First-principles data

Experimentally, unstrained Fe0.25Co0.25Ni0.25Pt0.25 (alloy, Fm-3m) has a saturation moment per atom of 1.464 μB (magnetization isotherm at 50 K). SCAN gives FeCoPtNi in Pmmm (-0.8% biaxial strain in the (001) plane) a net magnetization of 1.53 μB per atom.
DFT (LDA) gives CrPS$_4$ in C2/m (-2.25% equibiaxial strain in (001)) a net magnetization of 0.50 μB per atom.
DFT (PBEsol) predicts that Co$_3$Pd$_3$In$_2$Bi$_2$ in Pmm2 (-1% equibiaxial strain in (010)) has a net magnetization of 0.26 μB per atom.
DFT (PBE) gives MnCu$_2$As in I4$_1$/amd a net magnetization of 0.00 μB per atom.